Calculated properties

[PBE+D3(BJ)] Se1 Te1 W1 in P-3m1, 2D slab, 1 layer: cleavage energy Ecl = 0.6 J m⁻²
[PBEsol] Cd1 Ga4 Mg1 O8 in R3m (remark: doubtful): harmonic mean of the directional hole effective masses = 2.974 m0
[PBEsol] copper in Fm-3m, W_{Cu} center, 1 in 27: a-axis lattice constant = 3.595 Å, mean dopant–neighbour distance over the 12 closest atoms = 2.565 Å, ΔV_atom/V_atom = 2.054 %
[PBE] Ag1 In1 Sn1 in P3m1, (11-20) surface, 6.8 Å film: calculated energy band gap = 0.0 eV
[PBE] WMoAl10 in P312, neutral Al vacancy (site 5 of 5), 36-atom cell, from the pure elements (remark: doubtful: it includes the strain energy of another functional's geometry): energy of formation = 1.7 eV
[PBE] N2 O1 Ti2 in Cmc2_1: electron effective mass = 0.96 m0
[r2SCAN+rVV10] Al3 Cu1 in Pm-3m, (111) surface, 4.5 Å film (remark: doubtful: it includes the strain energy of another functional's geometry): surface energy = 1.0 J m⁻²
[PBE] Ge1 Si1 Sn2 in R3m, (11-20) surface, 6.4 Å film, hydrogen-capped (remark: doubtful: it includes the strain energy of another functional's geometry): surface energy γ relative to the bulk crystal and gas-phase H2 = 0.360 J m⁻²
[SevenNet-0 (machine-learned potential)] HgZn5Te6 in Cm, (010) surface, 6.5 Å film: surface energy = 0.2 J m⁻²
[vdW-DF2] strontium sulphite in P2_1/m, (010) surface, 7.9 Å film: calculated energy band gap = 3.8 eV
[HSE06@PBE] AlGa3O6 in R3, In substituting for Al, 1 in 4: calculated max. energy gap near EF = 4.656 eV, calculated gap between the highest occupied and lowest unoccupied levels = 4.656 eV; vs experiment: Al0.5Ga1.5O3 (alloy, monoclinic beta, C2/m): band gap 5.15 eV (film, XPS energy loss onset)
[PBEsol] Ag3NbS4 in P-43m: bulk modulus = 30 GPa